1. Sn2BiSbSe2S3 (Cm): SG4 E_form -0.33 eV/atom
2. Mg2Hg3Zn2S7 (R3m): SevenNet-0 (machine-learned potential) atomic volume 23.9 A^3/atom
3. Li2PbSnS2Se2 (P2): DFT (r2SCAN) computed VBM–CBM gap 2.15 eV
4. ordered Cd0.25Zn0.75Se (I-42m): DFT-PBEsol E_form -0.63 eV/atom
5. HfSnSe4 (P-1): SG4 density of electronic states g(E) within roughly 0.4 eV on either side of the Fermi level 0.324 states/eV per atom
6. HgHfO3 (R-3), at 6 GPa: WC computed lowest direct bandgap 1.897 eV
7. Nb3MoC2N2 (P3m1): DFT-PBEsol density of electronic states g(E) within roughly 0.2 eV on either side of the Fermi level 0.325 states/eV per atom
8. Lu2RuIr (Fm-3m), on the lattice of Sc2RuIr: MACE-MPA-0 (machine-learned potential) bulk modulus B_0 225 GPa
9. WRu (Pm-3m): HISS net spin moment 0.80 μB per atom
10. Sc6TeO12 (R-3), at 4 GPa: hybrid DFT (HSE06) lattice parameter a 9.192 Å, cell parameter along the c axis 8.678 Å, calculated density 4.623 g/cm³, mean nearest-neighbour distance 1.982 Å, shortest O–X distance (X in the first shell) 1.905 Å, d_max from O to its first coordination shell 2.215 Å [lab value: Sc6TeO12 (rhombohedral, R-3) at ambient pressure: a = 9.245, c = 8.734 Å (298 K, powder XRD)]
11. SrPdP (P6_3/mmc): DFT-PBEsol lattice parameter a 4.095 Å, cell parameter along the c axis 8.868 Å, calculated density 5.804 g/cm³, mean nearest-neighbour distance 2.656 Å
12. Mn2IrIn (F-43m): DFT (LDA) density of electronic states g(E) within roughly 0.2 eV on either side of the Fermi level 0.726 states/eV per atom, average electron speed at the Fermi level 3.044 10⁵ m/s, near-E_F spin polarization -16.03 %, largest on-site spin moment 3.352 μ_B
13. C8H14O4 (P1): rVV10 (remark: doubtful) electron effective mass m* 6.53 mₑ
14. ordered WS1.5Se0.5 (R3m), -3.6% biaxial strain in the (0001) plane, other dimensions held: DD-r²SCANH+SOC computed VBM–CBM gap 1.26 eV
15. MnPb3O8 (R-3m): r²SCAN+rVV10 electron effective mass m* 0.16 mₑ
16. SrY2S3 (P-3m1), P-3m1 order with 17% unlike pairs: hybrid DFT (HSE06) computed VBM–CBM gap 0.00 eV
17. CaAgAs (P-62m): DFT-PBEsol atomic volume 20.6 A^3/atom [lab value: volume = 21.32 Å³/atom (diffraction)]
18. aluminum tetraoxycarbide (Al4CO4) (Cmc2_1): DFT-PBEsol (remark: doubtful) orientationally averaged effective hole mass (harmonic average) 5.278 mₑ
19. Fe3B (Pnma), +2% biaxial strain in the (010) plane: TM net spin moment 1.53 μB per atom
20. ScAgCr2O8 (I-4m2), at 4 GPa: hybrid DFT (HSE06) computed lowest direct bandgap 1.784 eV, orientationally averaged effective hole mass (harmonic average) 2.152 mₑ
21. BaNb5O8 (P4/m), +1.5% biaxial strain in the (001) plane: PET-OMAD-S (machine-learned potential) atomic volume 13.0 A^3/atom
22. wurtzite-kesterite copper zinc silicon sulfide, -4.5% biaxial strain in the (001) plane, other dimensions held: DFT (r2SCAN) orientationally averaged effective hole mass (harmonic average) 0.881 mₑ, strain energy per atom 53.44 meV/atom, mean biaxial stress (tension positive) -11.48 GPa
23. InGaAl3P5 (R3m), +3.6% biaxial strain in the (0001) plane: DFT (LDA) electron effective mass m* 0.14 mₑ
24. TaWCo2 (P21/m): DFT (r2SCAN) mean bond length between the W site and its 7 nearest neighbours 2.544 Å